Computed values

YRh2Sn (I4/mmm), +3% shear strain between [110] and [001] / HISS / calculated band gap 0.0 eV
Sr2CaWO6 (I4/m) / PBEsol / calculated band gap 3.0 eV; vs expt.: Sr2CaWO6 (P21/c): band gap = 3.6 eV (powder, diffuse reflectance)
NbIrPb (F-43m) / PBEsol / calculated band gap 0.7 eV
KAuI2 (C2/m) / DSH / calculated band gap 6.1 eV